Simulation summary

K4MgZnSn2 [C2/m] by DFT (r2SCAN) => hole mass (along b) 0.61 m_e, hole mass (at 15° from the normal to the ab plane) 0.90 m_e, hole mass (at 15° from a) 2.6 m_e
AgBr6Cu [#2] by r²SCAN+rVV10 => hole mass (at 4° from b) 0.48 m_e, hole mass (at 4° from the normal to the bc plane) 4.0 m_e, hole mass (at 28° from [011]) 49 m_e
Cl8MnNa2Tl [#2] by r²SCAN+U+rVV10 => hole mass (at 7° from b) 2.4 m_e, hole mass (at 10° from c) 4.5 m_e, hole mass (at 9° from the normal to the bc plane) 25 m_e
CsHMoO9P2 [#14] by DFT (r2SCAN) => hole mass (along b) 4.0 m_e, hole mass (at 2° from c) 6.8 m_e
tripotassium sodium diselenate [#15] by DFT (r2SCAN) => hole mass (at 4° from the normal to the bc plane) 9.6 m_e, hole mass (along b) 16 m_e, hole mass (at 4° from c) 20 m_e
Li6Np2O7 [#2] by DFT (r2SCAN) => hole mass (along b) 12 m_e
C13H14N2O4 [#4] by r²SCAN+rVV10 => hole mass (along b) 1.6 m_e, hole mass (at 2° from a) 7.0 m_e, hole mass (at 2° from the normal to the ab plane) 18 m_e
CaCdP2Rb2 [#72] by r²SCAN+rVV10 => hole mass (along a) 0.68 m_e, hole mass (along c) 2.0 m_e, hole mass (along b) 8.2 m_e
DyRb3Se6Y2 [#12] by r²SCAN+rVV10 => hole mass (along b) 0.53 m_e, hole mass (along a) 0.54 m_e, hole mass (normal to the ab plane) 3.5 m_e
AsRbSn [#186] by r²SCAN+rVV10 => hole mass (in the ab plane) 1.3 m_e, hole mass (along c) 0.15 m_e
MgAm2VO6 [C2/m] by r²SCAN+U => hole mass (at 25° from the normal to the ab plane) 3.2 m_e, hole mass (at 5° from [10−1]) 6.6 m_e, hole mass (along b) 7.5 m_e
Br8K2Pb3 [#12] by r²SCAN+rVV10 => hole mass (at 6° from a) 2.2 m_e, hole mass (along b) 2.5 m_e, hole mass (at 6° from the normal to the ab plane) 4.2 m_e
BiCaO6Sb [#163] by DFT (r2SCAN) => hole mass (in the ab plane) 9.8 m_e, hole mass (along c) 2.5 m_e
Magnéli phase O11Ti6 [#2] by r²SCAN+U => hole mass (along b) 1.2 m_e, hole mass (at 11° from the normal to the bc plane) 50 m_e
Ba3CaCuO17Si6 [#40] by DFT (r2SCAN) => hole mass (along b) 7.8 m_e, hole mass (along c) 23 m_e
Ac2Cs3Se6Tm [#12] by r²SCAN+rVV10 => hole mass (along a) 0.95 m_e, hole mass (along b) 1.0 m_e, hole mass (normal to the ab plane) 3.6 m_e
orthorhombic cesium lead bromide by r²SCAN+rVV10 => hole mass (along b) 0.25 m_e, hole mass (along c) 0.31 m_e, hole mass (along a) 0.32 m_e; vs measured: hole mass = 0.24 m_e (single crystal, angle-resolved photoelectron spectroscopy)
C22H16N2O2 [#2] by r²SCAN+rVV10 => hole mass (at 3° from a) 5.0 m_e, hole mass (at 10° from c) 32 m_e
rhodium(III) oxide(III) by DFT (r2SCAN) => hole mass (along b) 3.6 m_e, hole mass (along a) 4.5 m_e, hole mass (along c) 6.7 m_e
(H3O)Al(H5O2)F5·2H2O [#7] by r²SCAN+rVV10 => hole mass (along c) 3.0 m_e, hole mass (normal to the bc plane) 17 m_e, hole mass (along b) 32 m_e
Ca2CoO6Sb [#14] by r²SCAN+U => hole mass (at 4° from the normal to the ab plane) 1.1 m_e, hole mass (along b) 2.1 m_e, hole mass (at 4° from a) 2.2 m_e
RbNaTiS3 [Cmcm] by r²SCAN+rVV10 => hole mass (along c) 0.56 m_e, hole mass (along b) 1.7 m_e, hole mass (along a) 11 m_e
Ac2Cs3LaO6 [#12] by DFT (r2SCAN) => hole mass (at 9° from a) 1.1 m_e, hole mass (along b) 1.1 m_e, hole mass (at 9° from the normal to the ab plane) 1.5 m_e
Rb2SiOSe2 [C2/m] by r²SCAN+rVV10 => hole mass (at 6° from a) 2.7 m_e, hole mass (at 6° from the normal to the ab plane) 5.0 m_e, hole mass (along b) 5.3 m_e
C12H21NO2 [Cc] by r²SCAN+rVV10 => hole mass (at 2° from [10−1]) 4.0 m_e, hole mass (along b) 12 m_e
SrAl2As2 [P2/m] by DFT (r2SCAN) => hole mass (at 13° from a) 0.25 m_e, hole mass (along b) 0.86 m_e, hole mass (at 13° from the normal to the ab plane) 1.8 m_e
O8TlV2Y [#119] by DFT (r2SCAN) => hole mass (in the ab plane) 3.7 m_e, hole mass (along c) 6.2 m_e
CsO5V2 [#14] by r²SCAN+U => hole mass (along b) 11 m_e, hole mass (along c) 16 m_e
PbIn2Br4 [C2/m] by r²SCAN+rVV10 => hole mass (at 4° from [101]) 0.20 m_e, hole mass (at 15° from [10−1]) 0.38 m_e, hole mass (along b) 0.49 m_e
LiRb2Se4U [#10] by r²SCAN+rVV10 => hole mass (along [10−1]) 1.6 m_e, hole mass (at 8° from [101]) 2.2 m_e, hole mass (along b) 3.3 m_e
Cl6RuTi [#157] by r²SCAN+U+rVV10 => hole mass (in the ab plane) 12 m_e, hole mass (along c) 23 m_e
CsTl2IF2 [P21/m] by r²SCAN+rVV10 => hole mass (at 6° from the normal to the ab plane) 0.76 m_e, hole mass (at 6° from a) 3.0 m_e, hole mass (along b) 4.2 m_e